Simulation summary

[optB86b-vdW] orthorhombic InAsS₃ (space group No. 36): cell volume per atom = 21.9 Å3/atom
[hybrid DFT (HSE06)] Zn26SnO27 (space group F-43m): cell volume per atom = 12.2 Å3/atom
[DFT (PBEsol)] rhombohedral Mg₂Co₃Si (space group No. 166): maximum local magnetic moment = 0.87 μ_B, saturation magnetic polarisation Js = 0.37 T, absolute value of the spin polarization at EF = 62 %, magnetic energy difference ΔE = E_other − EFM (lowest-energy other order) = 5 meV per magnetic atom
[r2SCAN+U ΔSCF, scaled to measurement] CaLaGa3O7 (space group Cmm2): est. first 4f-to-5d transition energy of Ce(III) in absorption = 3.47 eV
[DFT (r2SCAN)] rhombohedral MnBe₂Si(202̄5) surface (space group No. 160): surface energy γ = 1.47 J m⁻²
[r2SCAN+rVV10] monoclinic BaAg₃Sb₂ (space group No. 12): cell volume per atom = 25.6 Å3/atom
[hybrid DFT (HSE06)] MgAlCrS4 (space group Imma): calculated direct band gap = 3.03 eV
[BEEF-vdW] Cu3Nb2O8 (space group P-1), compare: mixture: energy of formation ΔEf at the BEEF-vdW level = -1.638 eV per atom, formation energy uncertainty from the BEEF-vdW ensemble = 0.227 eV per atom, uncertainty in the energy above the competing-phase mixture = 28 meV per atom, proportion of ensemble members predicting it to be more stable than the competing-phase mixture = 3 %
[DFT (r2SCAN)] hexagonal trivanadium tetrasulfide (V₃S₄) (space group No. 176): particle elongation (Gibbs–Wulff construction) = 1.32, ECS flatness = 1, dominant facet family's share of the equilibrium crystal shape (ECS) area = 52 %, ⟨γ⟩_Wulff = 0.71 J m⁻², ΔEf (5 nm particle) = -1.152 eV per atom, sphericity (Wulff construction) = 0.94
[DFT (r2SCAN)] Zr13Zn2 (space group P-1), (110) surface: surface energy γ = 1.72 J m⁻²
[r2SCAN+U] ramsdellite TiO2 (space group Pnma), (410) surface: surface energy γ = 1.06 J m⁻²; vs observed: TiO2 (rutile, P42/mnm): mean surface energy 2.2 J/m² (calorimetry)
[DFT (r2SCAN)] hexagonal LiHg₃(0001) surface (space group No. 194): electron work function = 3.88 eV
[DFT-LDA] rhombohedral Ti₂Ta₄Al₇ (space group No. 166), compare: mixture: LDA equilibrium volume = 15.60 Å3/atom, formation energy in the local density approximation = -0.288 eV per atom, highest LDA on-site magnetic moment = 0.00 μ_B
[DFT (PBEsol)] η-Ti₃Zn₃O(111) surface: surface energy γ = 1.88 J m⁻²
[DFT (r2SCAN)] Bi3TiNbO9 (space group P21), (110) surface: surface energy γ = 0.84 J m⁻²
[r2SCAN+rVV10] Mg₂Ni₃Si Laves phase: net magnetization = 0.00 μ_B/atom
[r2SCAN+rVV10] Th6Mn23-type Lu₆Fe₂₃: particle elongation (Gibbs–Wulff construction) = 1, ECS flatness = 1, ⟨γ⟩_Wulff = 2.164 J m⁻², ΔEf (5 nm particle) = 0.172 eV per atom, sphericity (Wulff construction) = 0.95
[DFT (r2SCAN)] hexagonal Fe₃Ni₁₃(101̄0) surface (space group No. 187): surface energy γ = 2.32 J m⁻²
[DFT (r2SCAN)] cubic quadruple perovskite CdMn₇O₁₂: cell volume per atom = 9.9 Å3/atom
[DFT (r2SCAN)] orthorhombic Y₆Co₂Ga (space group No. 71): calculated electronic band gap = 0.00 eV
[DFT (r2SCAN)] tetragonal RhIr₄ (space group No. 87): density = 20.54 g/cm^3, formation energy with respect to competing phases = 2 meV per atom, cohesive energy = 6.80 eV per atom, density of states at the Fermi level = 0.99 per eV per atom
[DFT (r2SCAN)] trigonal YMg₂Si₂ (space group No. 164): E_f = -0.36 eV per atom
[r2SCAN+U] monoclinic ordered Hf₀.₅Ti₀.₅O₂ (space group No. 13): density = 7.64 g/cm^3; vs observed: Hf0.5Ti0.5O2 (Pbcn): density 7.21 g/cm³
[DFT (r2SCAN)] Ba6Si2O (space group P21/c), (001) surface: surface energy γ = 0.41 J m⁻²
[DFT (r2SCAN)] rhombohedral SnV₆O₁₂ (space group No. 148): E_f = -2.48 eV per atom
[DFT (r2SCAN)] monoclinic V₅Te₈ (space group No. 12): density = 6.42 g/cm^3, formation energy with respect to competing phases = 18 meV per atom, cohesive energy = 3.75 eV per atom, density of states at the Fermi level = 0.40 per eV per atom
[DFT (r2SCAN)] hexagonal ScPdZn (space group No. 189): net magnetization = 0.00 μ_B/atom
[r2SCAN+rVV10] SrAg2Sn2 (space group I4/mmm): cell volume per atom = 25.2 Å3/atom; vs observed: volume 25.58 Å³/atom (diffraction)
[DFT (r2SCAN)] CuCd2GaSe4 (space group I-42m), (102) surface (remark: on (102), C next to Ga, H to Se): activation barrier Ea for CH₄(ads) dissociation calculated with the r2SCAN functional = 1.71 eV, DFT-r2SCAN reaction barrier for CH₄ dissociation starting from the free molecule and clean surface = 1.59 eV, E_ads(dissociated CH₄, adjacent fragments, r2SCAN) = 0.48 eV, energy of the CH₄ dissociation transition state with the r2SCAN functional = 1.59 eV
[DFT (r2SCAN)] orthorhombic Mg₂VN₃ (space group No. 36): cell volume per atom = 12.0 Å3/atom
[r2SCAN (on a learned potential's structures, which DFT didn't relax again where its forces were small, with any size correction from that potential's own relaxations)] cubic YSc₃O₆ (space group No. 206), ion: Cu, by: interstitial, directions: 1: copper interstitial migration energy along the most favorable pathway = 0.755 eV
[r2SCAN+U] olivine MgNiSiO₄, neutral O vacancy (V_O), O-rich chemical potentials: E_f = 6.04 eV